Simulation summary

W2N (P-31m) / DFT (r2SCAN) / mass density 17.24 g/cm^3 / mean nearest-neighbour distance 2.068 Å / unit-cell edge length a 5.151 Å / unit-cell parameter c 4.800 Å / mean bond length between the W site and its 3 nearest neighbours 2.096 Å; vs expt.: W2N (cubic, Fm-3m): density 17.8 g/cm³ (298 K)
rhombohedral FeMn (R-3m, no. 166) / RPA@PBEsol (remark: not the ground state; doubtful: it includes the strain energy of another functional's geometry) / formation enthalpy 0.16 eV per atom
hexagonal Cs2NaP (P6_3/mmc, no. 194), lattice fixed to that of Rb2NaP / DFT (r2SCAN) / bulk modulus B 26 GPa
La5P4Sb (Immm) / DFT (r2SCAN) / mean atomic volume 29.3 Å3/atom
Zr3As4 (I-43d), -0.8% uniaxial strain along [001] / MS-PBEl / electronic density of states near the Fermi level (within about 0.4 eV) 0.246 states/eV per atom
monoclinic LiC2S2 (C2/m, no. 12) / DFT-LDA / computed band gap 0.37 eV
tetragonal Co4Al3Si (P4/mmm, no. 123) / PET-OMat-S (machine-learned potential) (remark: without LO-TO splitting) / highest optical phonon frequency at Γ 394 cm^-1
hexagonal Ni3P (P6_322, no. 182) / DFT-LDA / formation enthalpy -0.20 eV per atom; vs expt.: Ni3P (I-4): formation enthalpy -50.2 kcal/mol (298 K)
orthorhombic ordered GaP0.5Sb0.5 (Pmc2_1, no. 26) / DFT (r2SCAN) / mean atomic volume 24.2 Å3/atom
Al2InGaSe2S2 (Cm), Cm order with 67% unlike pairs / r2SCAN+D3(BJ) / total energy with respect to the Cm configuration with 0% unlike-atom pairs -7.877 meV per atom
trigonal HfMoS3Te (P3m1, no. 156), lattice fixed to that of HfZrS3Te / hybrid DFT (HSE06) / computed band gap 0.00 eV
tetragonal Pd3Ag2 (P4/mmm, no. 123), (001) plane strained biaxially by +2%, remaining dimensions unchanged / AM05 / computed band gap 0.00 eV
Ge3SeTe2 (P3m1) / DFT (PBEsol) / computed direct band gap 0.447 eV
rhombohedral Y7LuC3N (R3m, no. 160), P = 3 GPa / BEEF-vdW / mean atomic volume 21.2 Å3/atom
tetragonal ordered MgS0.5Se0.25Te0.25 (P-4m2, no. 115) / PET-OMAD-S (machine-learned potential) / bulk modulus B 47 GPa
monoclinic Y2Si2S7 (C2/m, no. 12) / DFT-LDA (remark: doubtful: it includes the strain energy of another functional's geometry) / formation enthalpy -1.27 eV per atom
tetragonal GdSbO4 (I4_1/a, no. 88) / HSE12 / computed band gap 4.74 eV
rhombohedral YOBr (R-3m, no. 166), lattice fixed to that of YOCl / DFT-LDA / harmonic mean of the directional hole effective masses 2.361 m₀
Cu2SiSe3 (Cc) / DFT (r2SCAN) / unit-cell edge length a 6.677 Å / unit-cell parameter b 11.73 Å / unit-cell parameter c 6.679 Å / mass density 5.247 g/cm^3 / mean nearest-neighbour distance 2.321 Å / interaxial angle β in the conventional cell 108.4 degrees; vs expt.: a = 6.669, b = 11.797, c = 6.633 Å (single crystal, single-crystal X-ray diffraction, on the paper's own axes), density 5.15 g/cm³ (β, monoclinic)
trigonal CsTlZn2P2 (P-3m1, no. 164) / MS-B86bl / formation enthalpy -0.18 eV per atom
rhombohedral Na2LiAu3C6 (R32, no. 155) / AM05 / average electron effective mass 0.32 m₀
monoclinic C10H8N2 (P2_1/c, no. 14), uniaxial strain ∥ [001]: +2% / rVV10 (remark: doubtful) / harmonic mean of the directional hole effective masses 3.706 m₀
cubic Co (Pm-3n, no. 223) / DFT (r2SCAN) / electronic density of states near the Fermi level (within about 0.2 eV) 1.071 states/eV per atom / near-EF spin polarization -76.10 % / maximum atom-resolved spin moment 1.992 Bohr magnetons; vs expt.: Co (P63/mmc): ordered moment 1.72 μB (for Co, 0 K, neutron diffraction)
monoclinic C2N4O4Se3 (C2/c, no. 15) / r2SCAN+D3(BJ) / mean atomic volume 15.9 Å3/atom